DFT results

Crystal, Space group, System, experimental value, Method, Remark, Result
RuFeCl6, #146, "2D form, 1-layer", -, rev-vdW-DF2, -, mean distance to the nearest neighbour 2.353 Å; height between the outermost atoms 2.698 Å; lattice constant a 5.998 Å
alpha-germanium monoselenide, #62, "2D form, 1-layer", -, rev-vdW-DF2, -, mean distance to the nearest neighbour 2.542 Å; height between the outermost atoms 2.588 Å; lattice constant a 3.958 Å; lattice constant b 4.243 Å
TaWN2, #25, "Sb atom occupying a W lattice site (Sb(W)), dopant: Sb, 25%", -, PBEsol, -, density of states within about 0.4 eV of the Fermi level 0.333 states/eV per atom
ZrOs2, #194, -, volume 16.57 Å³/atom (diffraction), MACE-MPA-0 (machine-learned potential), -, volume 17.0 Å³ per atom
TlGaPAs, #160, "neutral As antisite on the Ga site (As(Ga)), supercell of 28 atoms", -, PBEsol, -, mean outward shift of the defect site's first shell of neighbours 0.105 Å; largest shift of a host atom 0.192 Å
Ta2C (tantalum hemicarbide), #162, -, Ta2C (P-3m1): formation enthalpy -51 kcal/mol (298 K), MACE-MPA-0 (machine-learned potential), -, formation energy -0.59 eV per atom
cubic lithium sulphide, -, "neutral S vacancy (V(S)), supercell of 48 atoms", -, PBEsol+D3(BJ), doubtful, calculated widest gap near the Fermi level 2.133 eV
Ru2CoCuAl2, Cmmm, "(100) surface, 6.2 Å film", -, MACE-MPA-0 (machine-learned potential), -, surface energy 2.20 J/m²
W4SeS7, R3m, -, -, rev-vdW-DF2, -, calculated band gap 0.90 eV
WGeSi, #107, -, -, SevenNet-l3i5 (machine-learned potential), -, volume 14.5 Å³ per atom
FeAl (iron monoaluminide), -, "(110)-oriented film, approximately 8 Å thick", -, PBEsol, -, work function 4.64 eV
SbTaSe4, #8, -, -, PET-OMat-S (machine-learned potential), doubtful: it includes the strain energy of another functional's geometry, formation energy -0.35 eV per atom
IrCoSi2 (001), #4, 9.3 Å thick, -, PBE, -, mean distance to the nearest neighbour 2.359 Å; distance between the film's outermost nuclei 7.565 Å; shortest distance between two atoms 2.301 Å
ScGaS3, P3m1, "sheet, 3 layers", -, PBE+D3(BJ), -, cleavage energy 0.61 J/m²
ordered Si0.5Ge0.5O2, #30, -, -, r²SCAN, -, volume 8.4 Å³ per atom
Sc2In2AlN5, R3m, -, -, HSE06+D3(BJ)-ATM, -, calculated widest gap near the Fermi level 3.027 eV; calculated gap between filled and empty levels 3.027 eV
half-Heusler ZrCoBi, -, -, -, AM05, -, calculated widest gap near the Fermi level 1.009 eV; calculated gap between filled and empty levels 1.009 eV
AlIn2Ga9N12, P31m, -, -, GFN1-xTB (tight binding), -, shear modulus (Hill average) 45.70 GPa; Young's modulus (Hill average) 118.1 GPa; highest zone-centre vibration of the computed cell 525.1 cm⁻¹; energy of mixing from InGa3N4 and AlGa3N4 in the P3m1 structure -20.62 meV/atom; Poisson's ratio (Hill average) 0.292; Vickers hardness (empirical estimate) 6.900 GPa
spinel ZnGa2O4, Fd-3m, "neutral O vacancy, 28-atom cell", -, HSE06@PBE, -, calculated widest gap near the Fermi level 2.070 eV; calculated gap between filled and empty levels 2.070 eV
ordered Mg0.5Zn0.5O, #166, -, Mg0.5Zn0.5O (alloy): band gap 4.5 eV (film), HSE06, -, calculated widest gap near the Fermi level 3.806 eV; calculated gap between filled and empty levels 3.806 eV
InGa2N3 (110), #36, 9.9 Å thick, -, PBEsol, -, mean distance to the nearest neighbour 1.941 Å; distance between the film's outermost nuclei 8.277 Å; shortest distance between two atoms 1.840 Å
Ba2NbSnO6, #123, "neutral Ba vacancy (V(Ba)), supercell of 30 atoms", -, PBEsol, doubtful, density of states within about 0.4 eV of the Fermi level 0.066 states/eV per atom
MnP-type cobalt monophosphide (001), -, 10.9 Å thick, -, MACE-MPA-0 (machine-learned potential), -, surface energy 1.64 J/m²
3R-molybdenum(IV) sulfide, -, "2D form, 3 monolayers", -, LDA, -, cleavage energy 0.28 J/m²